Formula & Symmetry & System & Functional & Result & expt. \\
\hline
ZrSnS4 & P21 & (100) surface, 18.7 Å film & r²SCAN+D3(BJ)-ATM & calculated min. direct gap 0.907 eV & - \\
PdAgO$_{2}$ (100) & #12 & 11.5 Å thick & DFT-HSE06 & calculated min. direct gap 1.621 eV & - \\
Ga$_{6}$P$_{5}$As (10$\bar{1}$0) & #157 & 5.8 Å thick & DFT-HSE06 & calculated min. direct gap 2.131 eV & - \\
Cs$_{2}$ThCl$_{6}$ (111) & #225 & 12.3 Å thick & DFT-HSE06 & calculated min. direct gap 6.676 eV & - \\
Fr2HgF2Cl2 & I4/mmm & (100) surface, 12.4 Å film & DFT-HSE06 & calculated min. direct gap 3.854 eV & - \\
YSiTe$_{3}$ & #162 & sheet, 2 layers thick & HSE06+D3 & calculated min. direct gap 1.758 eV; orientationally averaged effective hole mass (harmonic average) 0.250 m_e & - \\
RbLiGeF$_{6}$ (11$\bar{2}$0) & #149 & 5.2 Å thick & HISS+SOC & calculated min. direct gap 9.643 eV & - \\
ordered Cd$_{0.5}$Zn$_{0.5}$O (010) & #33 & 10.3 Å thick & HLE16 & calculated min. direct gap 2.344 eV & - \\
KTlSe$_{3}$ (110) & #36 & 18.0 Å thick & WC & calculated min. direct gap 0.741 eV & - \\
RaAs2O6 & P-31m & (10-11) surface, 7.0 Å film & DFT-HSE06 & calculated min. direct gap 5.053 eV & - \\
YZnPS & #166 & - & HSE06+D3 & calculated min. direct gap 1.994 eV; orientationally averaged effective hole mass (harmonic average) 0.406 m_e & - \\
Ga2Al3Sb5 & I-4m2 & (100) surface, 6.5 Å film & HISS & calculated min. direct gap 1.218 eV & - \\
Pb$_{5}$S$_{2}$I$_{6}$ & #12 & sheet, 3 layers thick & vdW-DF-cx & calculated min. direct gap 1.741 eV & bulk Pb5S2I6 (C2/m): band gap = 1.73 eV (diffuse reflectance) \\
Al$_{2}$SiTe & #122 & - & DFT (LDA) & calculated min. direct gap 0.948 eV & - \\
ordered AlP$_{0.2}$As$_{0.2}$Sb$_{0.6}$ (11$\bar{2}$0) & #160 & 6.3 Å thick & HSE12 & calculated min. direct gap 0.872 eV & - \\
Cs$_{2}$HOCl & - & (010) film, ≈9-Å-thick layer, indices in the ordered crystal's lattice basis & DFT-HSE06 & calculated min. direct gap 4.652 eV & - \\
Si$_{7}$C (100) & #121 & 12.9 Å thick & HISS & calculated min. direct gap 0.617 eV & - \\
SrTe$_{2}$ (100) & #140 & 13.8 Å thick & DFT-PBEsol & calculated min. direct gap 1.055 eV & - \\
InSiO3 & P-31m & (11-20) surface, 9.5 Å film & DFT-HSE06 & calculated min. direct gap 3.784 eV & - \\
VN & #109 & - & HISS & calculated min. direct gap 0.886 eV & - \\
RhTeBr & #12 & sheet, 3 layers thick & HISS+SOC & calculated min. direct gap 2.111 eV & - \\
ordered Mg$_{0.5}$Zn$_{0.5}$Te (110) & #122 & 15.5 Å thick & DFT-HSE06 & calculated min. direct gap 2.887 eV & - \\
Cs$_{2}$CaClI$_{3}$ (010) & #71 & 9.1 Å thick & DFT-HSE06 & calculated min. direct gap 4.455 eV & - \\
BaCuO$_{4}$ & #2 & - & DFT-PBEsol & calculated min. direct gap 0.797 eV & - \\
Hf$_{2}$SnSSe$_{5}$ & #8 & - & HISS & calculated min. direct gap 1.636 eV; orientationally averaged effective hole mass (harmonic average) 0.324 m_e & - \\
SrHN (110) & #107 & 13.2 Å thick & HISS & calculated min. direct gap 2.298 eV & - \\
BaI$_{4}$ & #2 & - & DFT-HSE06 & calculated min. direct gap 2.516 eV & - \\
K$_{2}$LiGaAs$_{2}$ & #64 & - & DFT-HSE06 & calculated min. direct gap 1.531 eV & - \\
AsSe$_{2}$ & #12 & - & HISS+SOC & calculated min. direct gap 1.522 eV & - \\
K$_{2}$AgVS$_{4}$ (010) & #70 & 12.8 Å thick & DFT-HSE06 & calculated min. direct gap 1.999 eV & - \\
Cs$_{2}$SCl$_{4}$Br$_{2}$ & #139 & - & DFT-HSE06 & calculated min. direct gap 2.999 eV; orientationally averaged effective hole mass (harmonic average) 1.909 m_e & - \\
NaGeBiTe$_{3}$ (11$\bar{2}$0) & #156 & 6.5 Å thick & HISS & calculated min. direct gap 1.227 eV & - \\